Q: What does r2SCAN give for monoclinic TaS$_2$Cl$_2$ (space group C2/m, no. 12)?
A: The atomic volume is 22.9 Å³ per atom.

Task: estimate the HSEsol result for monoclinic Rb$_3$TlCu$_2$Nb$_2$O$_2$Te$_6$ (space group P2$_1$, no. 4).
Answer: atomic volume 32.6 Å³ per atom

Task: estimate the r2SCAN result for rhombohedral AgMoO$_3$ (space group R$\bar{3}$c, no. 167).
Answer: atomic volume 11.6 Å³ per atom

Task: estimate the r2SCAN result for monoclinic cadmium hydroxide.
Answer: atomic volume 10.0 Å³ per atom
As measured, it has a volume of 9.85 Å³/atom (diffraction).

Q: What does r2SCAN+rVV10 give for trigonal GaZrSe$_3$ (space group P$\bar{3}$m1, no. 164)?
A: The atomic volume is 25.1 Å³ per atom.

Task: estimate the r2SCAN result for tetragonal Nb$_5$WPb$_2$ (space group P4mm, no. 99).
Answer: atomic volume 20.8 Å³ per atom

Q: What does HSE06 give for orthorhombic TiSi$_2$O$_6$ (space group Pbcn, no. 60)?
A: The atomic volume is 11.5 Å³ per atom.

Task: estimate the r2SCAN+U result for monoclinic CuScTiO$_4$ (space group C2/m, no. 12).
Answer: atomic volume 13.8 Å³ per atom

Q: What does r2SCAN+rVV10 give for LiMg7Hg7MoSe8S8 (space group Pm)?
A: The atomic volume is 25.2 Å³ per atom.

Q: What does HSE06+D3 give for rhombohedral GaAlO$_3$ (space group R$\bar{3}$, no. 148)?
A: The atomic volume is 8.9 Å³ per atom.

Task: estimate the r2SCAN+rVV10 result for trigonal ordered ZnSe$_{0.25}$S$_{0.75}$ (space group P3m1, no. 156).
Answer: atomic volume 20.1 Å³ per atom

Task: estimate the r2SCAN result for trigonal TaMo$_5$HTe$_8$ (space group P3$_1$, no. 144).
Answer: atomic volume 25.0 Å³ per atom